DFT results

Crystal & Symmetry & Case & Method & Result & experiment \\
\hline
ordered In$_{0.2}$Al$_{0.8}$As$_{0.6}$Sb$_{0.4}$ & Imm2 & - & HSE & a-axis length 4.214 Å; b-axis length 4.215 Å; lattice parameter c 29.75 Å; density ρ 4.343 g/cm3; average nearest-neighbor distance ⟨d$_{NN}$⟩ 2.553 Å; shortest interatomic distance 2.490 Å & - \\
Co$_3$Se$_4$ (cobalt selenide) & I4$_1$/amd & Sb substitutional on Se (SbSe), 1-in-16 replacement & r²SCAN & a-axis length 6.945 Å; lattice parameter c 9.847 Å; mean dopant–neighbour distance over the 4 closest atoms 2.499 Å; ΔV/V (per-atom volumes) 1.223 % & - \\
intermetallic BaIrNiZn & R3m & - & r²SCAN & a-axis length 4.280 Å; lattice parameter c 16.52 Å & - \\
InTaO$_4$ (indium tantalum oxide) & Cmmm & - & GGA-PBEsol & a-axis length 6.761 Å; b-axis length 6.991 Å; lattice parameter c 3.135 Å & - \\
ordered Rb$_{0.5}$Li$_{0.5}$HCl$_2$ & I222 & - & GGA-PBEsol & a-axis length 5.655 Å; b-axis length 7.548 Å; lattice parameter c 8.362 Å; density ρ 2.198 g/cm3; average nearest-neighbor distance ⟨d$_{NN}$⟩ 1.887 Å; ⟨d$_{NN}$⟩ for Cl 1.564 Å & - \\
La2Pd3InSi4 & P-4m2 & Cu substituting for Pd (5-fold site), 1 in 12 & r²SCAN & a-axis length 4.282 Å; lattice parameter c 10.41 Å; mean dopant–neighbour distance over the 5 closest atoms 2.411 Å; ΔV/V (per-atom volumes) -0.437 % & - \\
Sn$_3$Zn$_3$Cu$_6$S$_8$Se$_4$ & Cm & Cd substitutional on Zn (CdZn) (site 1 of 3), 1-in-6 replacement & r²SCAN & a-axis length 7.839 Å; b-axis length 7.790 Å; lattice parameter c 17.03 Å; mean dopant–neighbour distance over the 4 closest atoms 2.546 Å; ΔV/V (per-atom volumes) 1.139 % & - \\
InGaAl3Sb5 & P1 & Si substituting for Sb (next to 2 Al and 2 In), 1 in 15 & r²SCAN & a-axis length 4.384 Å; b-axis length 6.211 Å; lattice parameter c 11.60 Å; mean dopant–neighbour distance over the 4 closest atoms 2.514 Å; ΔV/V (per-atom volumes) -1.698 % & - \\
Ca4Sn3GeN8 & R-3m & - & r²SCAN & a-axis length 6.528 Å; lattice parameter c 16.43 Å & - \\
Cs$_2$AgPbCl$_6$ (cesium silver lead chloride) & I4/m & - & r²SCAN & a-axis length 7.583 Å; lattice parameter c 10.72 Å & - \\
SbSeCl & P6$_3$mc & - & HSE06+D3 & a-axis length 3.975 Å; lattice parameter c 12.58 Å; density ρ 4.556 g/cm3; average nearest-neighbor distance ⟨d$_{NN}$⟩ 2.791 Å; mean interlayer d-spacing 6.290 Å & - \\
Zr6FeSb2 & P31m & Sc substituting for Zr (14-fold site), 1 in 18 & r²SCAN & a-axis length 7.796 Å; lattice parameter c 3.636 Å; mean dopant–neighbour distance over the 2 closest atoms 2.613 Å; ΔV/V (per-atom volumes) -0.047 % & - \\
intermetallic Nb$_6$PtAg & Pm$\bar{3}$ & Li substitutional on Ag (LiAg), 1-in-4 replacement & r²SCAN & a-axis length 5.186 Å; mean dopant–neighbour distance over the 12 closest atoms 2.868 Å; ΔV/V (per-atom volumes) -0.533 % & - \\
chalcopyrite CdGeAs2 & I-42d & - & r²SCAN & a-axis length 5.992 Å; lattice parameter c 11.28 Å & a = 5.943 Å \\
RbAuCl$_4$ (rubidium gold chloride) & C2/c & - & r²SCAN & a-axis length 12.42 Å; b-axis length 5.888 Å; lattice parameter c 9.979 Å & b = 5.902 Å (crystal structure determination, on the paper's own axes) \\
PbCd$_2$Te$_3$ (lead cadmium telluride) & Pmn2$_1$ & - & GGA-PBEsol & a-axis length 4.562 Å; b-axis length 15.67 Å; lattice parameter c 6.217 Å & - \\
Y2Sc2O & P4/mmm & - & r²SCAN & a-axis length 5.095 Å; lattice parameter c 4.221 Å & - \\
RhGaSb (rhodium gallium antimonide) & F$\bar{4}$3m & - & r²SCAN & a-axis length 6.125 Å & - \\
intermetallic Ca$_2$RhZn$_3$ & R$\bar{3}$m & - & r²SCAN & a-axis length 5.390 Å; lattice parameter c 13.33 Å & - \\
Ca2SnO4 & Pbam & Zr substituting for Ca, 1 in 8 & r²SCAN & a-axis length 5.745 Å; b-axis length 9.738 Å; lattice parameter c 3.306 Å; mean dopant–neighbour distance over the 7 closest atoms 2.245 Å; ΔV/V (per-atom volumes) 1.482 % & - \\
SrY$_4$Se$_5$ (strontium yttrium selenide) & R$\bar{3}$m & - & r²SCAN & a-axis length 4.141 Å; lattice parameter c 50.56 Å & - \\
MgCd$_2$Hg$_4$Te$_7$ (magnesium cadmium mercury telluride) & P1 & In substitutional on Hg (InHg) (site 2 of 4), 1-in-8 replacement & r²SCAN & a-axis length 4.674 Å; b-axis length 10.38 Å; lattice parameter c 11.35 Å; mean dopant–neighbour distance over the 4 closest atoms 2.868 Å; ΔV/V (per-atom volumes) 1.272 % & - \\
In$_2$Ag$_4$B$_2$PSe$_7$ & P1 & dopant pair: middle & r²SCAN & a-axis length 8.268 Å; b-axis length 8.277 Å; lattice parameter c 12.05 Å; shortest P···P pair distance d$_{min}$ 3.753 Å & - \\
ZrSSe & P63mc & - & r2SCAN+D3(BJ) & a-axis length 3.730 Å; lattice parameter c 12.17 Å & - \\